Calculated properties

Bi4Cd3Ba2 (Cmce, #64) by r2SCAN → net magnetic moment μ 0.00 Bohr magnetons per atom
Gd5O10Se2Br3 (C2/m, #12) by r²SCAN+rVV10 → density ρ 6.60 g/cc, E_compound − E_competing phases 0 meV atom⁻¹, cohesive energy Ec 5.73 eV per atom
LiHS (Pnma) by r2SCAN → net magnetic moment μ 0.00 Bohr magnetons per atom
Cr2AgLiO4 (P-3m1, #164) by r2SCAN → density ρ 5.73 g/cc, E_compound − E_competing phases 3 meV atom⁻¹, cohesive energy Ec 4.89 eV per atom
LiPbAcO4 (P4/nmm) by r2SCAN → density ρ 7.95 g/cc, E_compound − E_competing phases 73 meV atom⁻¹, cohesive energy Ec 4.92 eV per atom
Ir4AcB4 (P42/n, #86) by r2SCAN → mean atomic volume 13.4 Å^3/atom
PaScSr2O6 (Fm-3m, #225), treated as non-magnetic by r2SCAN → computed minimum direct band gap 3.96 eV
V3As2 (P4/m, #83) by PBE → mean atomic volume 14.6 Å^3/atom [measured: volume 14.78 Å³/atom (diffraction)]
MnBeF4 (I41/amd, #141) by r2SCAN → heat of formation -3.20 eV per atom
BiCsSI2 (P21/m, #11) by r2SCAN → mean atomic volume 42.1 Å^3/atom
Li2Cu3SiP (Cmcm) by r2SCAN → computed energy band gap 0.00 eV
Al3RuZr2 (P63/mmc, #194) by r2SCAN → mean atomic volume 17.1 Å^3/atom
MnCsF4 (P4/n, #85) by r²SCAN+rVV10 → incompressibility 46 GPa [measured: bulk modulus 25 GPa (powder, 295 K, energy-dispersive X-ray diffraction under pressure)]
PbFCl-type LaSeF (P4/nmm, #129) by r2SCAN → high-frequency dielectric constant ε∞ (r2SCAN) 5.85
TcMnP (Pnma) by r2SCAN → heat of formation -0.57 eV per atom
GaCsCl4 (I41/a, #88) by PBE → net magnetic moment μ 0.00 Bohr magnetons per atom